BiScO₃ [Cc], ε_biax = +3% in the (001) plane
functional: r²SCAN
atomic volume: 14.3 Å3/atom
expt.: unstrained BiScO3 (C2): volume 13.73 Å³/atom (diffraction)

calcium nitride [P-3m1], ε_biax = +1.2% in the (10-10) plane
functional: PBEsol
remark: without LO-TO splitting
highest Γ-point phonon frequency: 414 cm-1

K₅H₄Cl [Immm]
functional: PET-MAD-S 1.6+D3(BJ) (machine-learned potential)
atomic volume: 24.1 Å3/atom

InSnAsSe [P3m1]
functional: PET-OMAD-S+D3(BJ) (machine-learned potential)
G_H: 15.59 GPa
E_VRH: 41.38 GPa
C11: 82.89 GPa
C12: 27.28 GPa
C13: 27.01 GPa
C33: 46.22 GPa

AlNiZr [P6₃/mmc]
functional: EAM (force field)
atomic volume: 16.7 Å3/atom

Co₂VTaSb₂ [P-4m2]
functional: r²SCAN
net magnetization: 0.33 μB/atom

VZrI₆ [P-31m], at 8 GPa
functional: mBEEF
remark: not the ground state
net magnetization: 0.38 μB/atom

Li2GeSe3 [Imm2], +2% biaxial strain in the (001) plane, other dimensions held
functional: PBEsol
strain-induced change in total energy: 4.034 meV/atom
mean in-plane normal stress in the tension-positive convention: 1.338 GPa